DFT results

According to HSE06, stannite CuZn2GaSe4 (I-42m) has a calculated electronic band gap of 1.9 eV.
At the HSE06 level, Sr3In2(PO4)4 (P21/c) shows a calculated electronic band gap of 5.9 eV.
According to r2SCANh, Mo1 O16 Sn7 (P-1) has a calculated electronic band gap of 1.1 eV.
When InAs0.50Sb0.50 (alloy, zinc blende, F-43m) is measured, the band gap is 0.11 eV (film, 5 K, magneto-infrared transmission). At the HSE06 level, As1 In2 Sb1 (P-4m2) shows a calculated electronic band gap of 0.1 eV.
According to HSE06, KBiGeS4 (P21/c) has a calculated electronic band gap of 2.8 eV.
At the r²SCAN level, C4 Hf4 Zr1 (I4/m) shows a calculated electronic band gap of 0.0 eV.
As measured, S4 Sc2 Zn1 (Fd-3m) has a band gap of 2.07 eV (powder, diffuse reflectance). According to HSE06, S4 Sc2 Zn1 (Fd-3m) has a calculated electronic band gap of 1.6 eV.
At the G0W0 with spin-orbit coupling level, Ba6 Hf5 S16 (I4/mmm) shows a calculated electronic band gap of 1.6 eV.
At the DD-RSH-CAM with spin-orbit coupling level, Li1 O8 Sb3 (P2_1/c) shows a calculated electronic band gap of 4.5 eV.
According to r2SCAN+rVV10, CuC2H4SI (P-1) has a calculated electronic band gap of 2.9 eV.
According to r²SCAN, C15 dysprosium dialuminide (remark: 4f levels left out) has a calculated electronic band gap of 0.0 eV.
According to HSE06, Ge2 Li1 Te3 (C2/m) has a calculated electronic band gap of 0.8 eV.
At the r²SCAN level, S4 Si1 Zn2 (I-4) shows a calculated electronic band gap of 3.2 eV.
At the r2SCAN+U level, Ca2MnO4 (dicalcium manganate) (I4_1/acd) shows a calculated electronic band gap of 1.6 eV.
According to HSE06, Sc2InS4 (C2/m) has a calculated electronic band gap of 2.6 eV.
According to an optimally tuned hybrid with spin-orbit coupling, As1 K1 Zn1 (P6_3/mmc) has a calculated electronic band gap of 1.4 eV.
At the r2SCAN+rVV10 level, Ge1 Li1 Y1 (F-43m) shows a calculated electronic band gap of 0.9 eV.
According to HSEsol, K7TlCa8Bi8Cl48 (P-3) has a calculated electronic band gap of 5.0 eV.
At the HSE06 level, CsCuO (I4/mmm) shows a calculated electronic band gap of 2.4 eV.
According to r2SCAN+rVV10, Al1 La5 Te4 (I4/m) has a calculated electronic band gap of 0.0 eV.
At the HSE06 level, Ba7 O19 W4 (C2/m) shows a calculated electronic band gap of 4.3 eV.
According to HSE06, Cu3 P1 S2 Se2 (Pmn2_1) has a calculated electronic band gap of 1.6 eV.
According to r²SCAN, Au16 W1 Y15 (Fm-3m) (without spin polarization) has a calculated electronic band gap of 0.0 eV.
At the HSE06 level, In4 O9 Ra3 (R-3m) shows a calculated electronic band gap of 2.8 eV.